Li₂CdGeBr₆ [R3], on the lattice of Li2CdSnBr6 by HISS → computed direct gap Eg,dir 3.969 eV
Cd₃SeTe₂ [P6₃mc] by WC → computed direct gap Eg,dir 0.248 eV
γ-indium monoselenide [R3m], +3% uniaxial strain along [1-100] by rev-vdW-DF2 (remark: doubtful: the gap is so narrow that the bands may be crossed or inverted) → computed direct gap Eg,dir 0.075 eV [experiment: unstrained InSe (rhombohedral, R3m): smallest direct gap = 1.35 eV]
YSc2InN4 [I4/mmm], -1% uniaxial strain along [110] by GW (G0W0 from PBEsol) → computed direct gap Eg,dir 1.645 eV
Rb₂AgZrOF₅ [I4mm], on the lattice of Rb2NaZrOF5 by DFT-HSE06 → computed direct gap Eg,dir 5.110 eV
ZnSe (zinc selenide) [P3m1], +1% biaxial strain in the (0001) plane by DFT-HSE06 → computed direct gap Eg,dir 2.365 eV [experiment: unstrained ZnSe (F-43m): band gap = 2.8 eV (bulk)]
B8 barium oxide, +2.4% uniaxial strain along [1-100], other dimensions held by DFT-r2SCAN → computed direct gap Eg,dir 2.902 eV [experiment: unstrained BaO (NaCl type, Fm-3m): smallest direct gap = 3.98 eV (single crystal, 2 K, direct gap at X point)]
CsKAuP [P2₁/m] by DFT-HSE06 → computed direct gap Eg,dir 1.337 eV
ZnPb₃S₃Se [R3m], on the lattice of SnPb3S3Se by HISS (remark: doubtful: a control may not isolate what it is meant to, or may not be quite as described) → computed direct gap Eg,dir 1.329 eV
Li2PbGeS3Se [Cm] by DFT-HSE06 → computed direct gap Eg,dir 3.018 eV
K₂ThCu₂S₄ [C2/m], +1% biaxial strain in the (100) plane by DFT-HSE06 → computed direct gap Eg,dir 2.047 eV [experiment: unstrained K2ThCu2S4 (C2/m): band gap = 2.17 eV (optical measurement)]
NaBaSF [P4/nmm], +3.6% uniaxial strain along [001] by DFT-r2SCAN → computed direct gap Eg,dir 3.811 eV
ordered Mg₀.₅Zn₀.₅O [I4₁/amd], -2.25% biaxial strain in the (001) plane by DSH → computed direct gap Eg,dir 5.881 eV [experiment: Mg0.5Zn0.5O (alloy, P63mc): band gap = 4.5 eV (film)]
PdPbF6 [R-3] by GW (G0W0 from HSE06) → computed direct gap Eg,dir 5.533 eV
Ba2CdAl2O6 [C2/m] by DFT-HSE06 → computed direct gap Eg,dir 3.628 eV
2H-WS2 [P63/mmc], at 2 GPa by rev-vdW-DF2 → computed direct gap Eg,dir 1.831 eV [experiment: WS2 (P63/mmc) at ambient pressure: smallest direct gap = 2.0 eV (300 K, A exciton transition energy, exciton binding not added)]
ordered In₀.₇₅Ga₀.₂₅P [Pmm2], on the lattice of In3GaAs4 by DFT-HSE06 → computed direct gap Eg,dir 0.900 eV [experiment: In0.75Ga0.25P (P63mc): band gap = 1.6 eV (nanostructure, 10 K, photoluminescence assigned to band-to-band emission)]
ordered PbSe₀.₅Te₀.₅ [R-3m] by TPSS → computed direct gap Eg,dir 0.643 eV [experiment: PbSe0.5Te0.5 (alloy, Fm-3m): band gap = 0.3 eV (300 K, optical gap)]
ScGaAl2N4 [P3m1], at 1.5 GPa by DFT-HSE06 → computed direct gap Eg,dir 4.347 eV
LiTaRuSn [F-43m] by DD-r2SCANH → computed direct gap Eg,dir 1.885 eV
Al4BP5 [R3m] by DFT (LDA) → computed direct gap Eg,dir 1.186 eV
AgTlSSe [I212121] by HISS+SOC → computed direct gap Eg,dir 0.520 eV
Hg₂Zn₂STe₃ [Pm] by DFT-HSE06 → computed direct gap Eg,dir 0.361 eV, directionally averaged hole effective mass (harmonic mean) 0.124 mₑ
ordered Mg₀.₂Zn₀.₈Se [I-4] by DFT-HSE06 → computed direct gap Eg,dir 2.650 eV